Calculated properties

Within DFT-PBE, Mn$_3$Co$_5$C$_2$ [P4/mbm, No. 127] is found to have a lattice constant a of 8.621 Å and a lattice constant c of 2.740 Å. Within DFT-PBEsol, Sc$_2$MgO$_4$ [R3m, No. 160] is found to have a lattice constant a of 3.383 Å, a lattice constant c of 25.60 Å, a density of 3.499 g/cm³, a mean distance to the nearest neighbour of 2.015 Å, a shortest distance from O to its first shell of neighbours of 1.958 Å and a longest distance from O to its first shell of neighbours of 2.206 Å. Te$_5$Se$_7$ [P1, No. 1] (-2% biaxial strain parallel to (001)) was studied in DFT-PBEsol, where its lattice constant a equals 5.397 Å, its lattice constant b equals 8.040 Å, its lattice constant c equals 8.451 Å, its density equals 6.132 g/cm³, its mean distance to the nearest neighbour equals 2.557 Å and its shortest distance from Se to its first shell of neighbours equals 2.450 Å. Ge3Si3N8 [R3] was studied in DFT-PBEsol, where its lattice constant a equals 9.373 Å, its lattice constant c equals 5.755 Å, its density equals 4.712 g/cm³, its mean distance to the nearest neighbour equals 1.765 Å, its shortest distance from Ge to its first shell of neighbours equals 1.811 Å and its longest distance from Ge to its first shell of neighbours equals 1.857 Å. Within PBE+D3(BJ), Cu$_2$SnP$_2$Cl$_2$ [Fmm2, No. 42] (+1.2% uniaxial deformation along [001]) is found to have a lattice constant a of 6.123 Å, a lattice constant b of 7.817 Å, a lattice constant c of 12.12 Å, a density of 4.335 g/cm³, a mean distance to the nearest neighbour of 2.334 Å and a shortest distance from P to its first shell of neighbours of 2.128 Å. Within DFT-PBE, Co$_3$Ni$_2$Si$_{10}$ [C2/m, No. 12] (+2.4% biaxial strain parallel to (001)) is found to have a lattice constant a of 12.91 Å, a lattice constant b of 3.892 Å, a lattice constant c of 9.277 Å, a density of 4.798 g/cm³, a mean distance to the nearest neighbour of 2.322 Å and a shortest distance from Ni to its first shell of neighbours of 2.350 Å. Within DFT-PBE, RuNiGe$_2$ [P2$_1$, No. 4] (-1.5% biaxial strain parallel to (010)) is found to have a lattice constant a of 4.685 Å, a lattice constant b of 4.924 Å, a lattice constant c of 4.740 Å, a density of 9.265 g/cm³, a mean distance to the nearest neighbour of 2.430 Å and a shortest distance from Ru to its first shell of neighbours of 2.444 Å. Within DFT-PBE, W$_2$TeO$_9$ [Cmmm, No. 65] (at a pressure of 10 GPa) is found to have a lattice constant a of 7.308 Å, a lattice constant b of 12.52 Å, a lattice constant c of 3.774 Å, a density of 6.149 g/cm³, a mean distance to the nearest neighbour of 1.890 Å and a shortest distance from O to its first shell of neighbours of 1.887 Å. Within rev-vdW-DF2, WMo$_3$O$_8$ [P$\bar{6}$m2, No. 187] (+1% uniaxial deformation along [1$\bar{1}$00]) is found to have a lattice constant a of 2.840 Å, a lattice constant c of 19.96 Å, a density of 7.195 g/cm³, a mean distance to the nearest neighbour of 2.039 Å, a shortest distance from W to its first shell of neighbours of 2.048 Å and a longest distance from W to its first shell of neighbours of 2.058 Å. Within DFT-PBEsol, ZrTa6C7 [R-3m] (-1.5% biaxial strain in the (0001) plane) is found to have a lattice constant a of 3.112 Å, a lattice constant c of 54.80 Å, a density of 13.67 g/cm³, a mean distance to the nearest neighbour of 2.212 Å, a shortest distance from C to its first shell of neighbours of 2.196 Å and a longest distance from C to its first shell of neighbours of 2.290 Å. FeCoPtNi [Pmmm, No. 47] (-0.8% uniaxial deformation along [001]) was studied in DFT-PBEsol, where its lattice constant a equals 3.596 Å, its lattice constant b equals 3.617 Å, its lattice constant c equals 3.653 Å, its density equals 12.88 g/cm³, its mean distance to the nearest neighbour equals 2.550 Å and its shortest distance from Co to its first shell of neighbours equals 2.550 Å. Within PBE+D3(BJ), SbBP$_2$ [P3m1, No. 156] is found to have a lattice constant a of 3.404 Å, a lattice constant c of 19.86 Å, a density of 4.863 g/cm³ and a mean distance to the nearest neighbour of 2.229 Å. Within DFT-PBE, SnSiO$_4$ [Pmn2$_1$, No. 31] (-1.2% biaxial strain parallel to (001)) is found to have a lattice constant a of 2.951 Å, a lattice constant b of 9.078 Å, a lattice constant c of 4.533 Å, a density of 5.765 g/cm³, a mean distance to the nearest neighbour of 1.871 Å and a shortest distance from Si to its first shell of neighbours of 1.784 Å. Within PBE+U, KCo4SbO7 [Cmc21] is found to have a lattice constant a of 6.203 Å, a lattice constant b of 10.73 Å and a lattice constant c of 10.08 Å. HfTiN$_2$ [Pmmn, No. 59] (-1.5% biaxial strain parallel to (001)) was studied in DFT-PBEsol, where its lattice constant a equals 3.047 Å, its lattice constant b equals 4.306 Å, its lattice constant c equals 6.223 Å, its density equals 10.35 g/cm³, its mean distance to the nearest neighbour equals 2.129 Å and its shortest distance from Ti to its first shell of neighbours equals 2.105 Å. Within DFT-r2SCAN, WP$_2$ [C2/m, No. 12] (at a pressure of 1.5 GPa) is found to have a lattice constant a of 8.461 Å, a lattice constant b of 3.181 Å, a lattice constant c of 7.461 Å, a density of 9.321 g/cm³, a mean distance to the nearest neighbour of 2.378 Å and a shortest distance from P to its first shell of neighbours of 2.177 Å. When WP2 (alpha, monoclinic OsGe2-type, C2/m) is measured, a = 8.49, b = 3.162, c = 7.456 Å (single crystal, single-crystal X-ray diffraction, on the paper's own axes). When WP2 (α, C2/m) at ambient pressure is measured, the density is 9.3 g/cm³.